Calculated properties

Task: estimate the HSE06 result for V_In⁰ (site 5 of 7) in In7GaP7As in Pm, monoclinic (32-atom cell) (remark: doubtful: a hybrid seldom loses a moment, so this one has probably kept a false state from its start).
Answer: calculated widest DOS gap near the Fermi level E_F 0.938 eV, calculated E_gap (HOMO-LUMO) 0.000 eV, total spin moment per cell 0.000 μ_B and max. atomic spin moment m_s 0.001 μ_B

Q: What does r2SCAN give for Al_Zn (site 4 of 6) in MgZn3S2Se2 in P3m1, trigonal (1 in 18)?
A: The calculated widest DOS gap near the Fermi level E_F is 1.738 eV and the calculated E_gap (HOMO-LUMO) is 0.000 eV.

Task: estimate the HSE06 result for Cl_Te (site 2 of 2) in Cd3Zn3S4Te2 in P3m1, trigonal (1 in 8).
Answer: calculated widest DOS gap near the Fermi level E_F 1.020 eV and calculated E_gap (HOMO-LUMO) 0.000 eV

Task: estimate the r2SCAN result for V_Cr⁰ (site 3 of 3) in CsCr5S8 in C2/m, monoclinic (28-atom cell) (remark: not the ground state).
Answer: calculated widest DOS gap near the Fermi level E_F 0.687 eV and calculated E_gap (HOMO-LUMO) 0.000 eV

Q: What does r2SCAN give for V_Pb⁰ (site 1 of 4) in Pb7S2Se2Te3 in C2/m, monoclinic (42-atom cell)?
A: The calculated widest DOS gap near the Fermi level E_F is 0.996 eV and the calculated E_gap (HOMO-LUMO) is 0.000 eV.

Task: estimate the r²SCAN+rVV10 result for Pb_Tl in Tl2PdCl3Br in Amm2, orthorhombic (1 in 8) (remark: doubtful).
Answer: calculated widest DOS gap near the Fermi level E_F 0.833 eV

Task: estimate the HSE06 result for AgH2SO5 in P-1, triclinic (remark: doubtful: the cells may be in different spin or electronic states, so their differences needn't come from the stated change).
Answer: calculated widest DOS gap near the Fermi level E_F 4.633 eV

Q: What does TPSS give for ZnAl4O7 in C2/c, monoclinic?
A: The calculated widest DOS gap near the Fermi level E_F is 4.227 eV and the calculated E_gap (HOMO-LUMO) is 4.227 eV.

Q: What does r²SCAN+rVV10 give for Vac_F⁰ (site 2 of 3) in ZnVF5 in C2/c, monoclinic (28-atom cell)?
A: The calculated widest DOS gap near the Fermi level E_F is 1.125 eV and the calculated E_gap (HOMO-LUMO) is 0.032 eV.

Q: What does HSE06 give for As_Te (site 4 of 4) in Cd5HgS2Te4 in P3m1, trigonal (1 in 12)?
A: The calculated widest DOS gap near the Fermi level E_F is 0.701 eV and the calculated E_gap (HOMO-LUMO) is 0.000 eV.

In experiments on undoped Ca3SiO (Imma), the band gap is 0.87 eV (powder, diffuse reflectance).
Q: What does AM05 give for As substituting for O in Ca3SiO in Imma (1 in 6)?
A: The calculated widest DOS gap near the Fermi level E_F is 0.256 eV and the calculated E_gap (HOMO-LUMO) is 0.000 eV.

Q: What does revPBE0 give for MnSbS2Cl in Pnma (remark: not the ground state)?
A: The calculated widest DOS gap near the Fermi level E_F is 2.911 eV, the calculated E_gap (HOMO-LUMO) is 2.911 eV and the max. atomic spin moment m_s is 4.592 μ_B.